{"compound": "barium bismuth oxide Ba3Bi4O12", "space_group": "P4/mmm", "method": "r²SCAN", "ΔHf [eV atom⁻¹]": -1.8}
{"compound": "hafnium zirconium oxide HfZrO", "space_group": "P2_1/c", "method": "r²SCAN", "ΔHf [eV atom⁻¹]": -1.9}
{"compound": "molybdenum rhenium oxide MoReO6", "space_group": "Fm-3m", "method": "r2SCAN+U", "ΔHf [eV atom⁻¹]": -1.9}
{"compound": "barium bismuth oxide Ba7Bi8O24", "space_group": "R32", "method": "r²SCAN", "ΔHf [eV atom⁻¹]": -1.9}
{"compound": "Bi2SbAsO8", "space_group": "P-1", "method": "r2SCAN+rVV10", "ΔHf [eV atom⁻¹]": -1.5}
{"compound": "CuPt-ordered Ga2AsP", "space_group": "R3m", "method": "r²SCAN", "ΔHf [eV atom⁻¹]": -0.5}
{"compound": "ZnMg2BN3", "space_group": "P6_3/mmc", "method": "r²SCAN", "ΔHf [eV atom⁻¹]": -0.9}
{"compound": "yttrium oxide Y2O3", "space_group": "R-3c", "measured": "Y2O3 (cubic, Ia-3): formation enthalpy = -1905 kJ/mol (298 K)", "method": "r²SCAN", "ΔHf [eV atom⁻¹]": -3.8}
{"compound": "intermetallic Fe5Co4Al", "space_group": "R-3m", "method": "r²SCAN", "ΔHf [eV atom⁻¹]": -0.2}
{"compound": "intermetallic CaLaIn6", "space_group": "Fm-3m", "method": "r²SCAN", "ΔHf [eV atom⁻¹]": -0.5}
{"compound": "SnMoO2F6", "space_group": "Amm2", "method": "r2SCAN+U+rVV10", "ΔHf [eV atom⁻¹]": -2.5}
{"compound": "Al2ZnGeSb4", "space_group": "P222_1", "method": "r2SCAN+rVV10", "ΔHf [eV atom⁻¹]": -0.1}
{"compound": "HfSeS", "space_group": "R3m", "method": "HSE06+D3", "ΔHf [eV atom⁻¹]": -1.6}
{"compound": "intermetallic CaNiGa3", "space_group": "Pm-3m", "method": "r²SCAN", "ΔHf [eV atom⁻¹]": -0.3}
{"compound": "antifluorite Li2S", "space_group": "Fm-3m", "measured": "formation enthalpy = -441.4 kJ/mol, or -1.525 eV/atom (298 K)", "method": "r²SCAN", "ΔHf [eV atom⁻¹]": -1.5}
{"compound": "SnHf2GeO8", "space_group": "I-42m", "method": "r²SCAN", "ΔHf [eV atom⁻¹]": -2.7}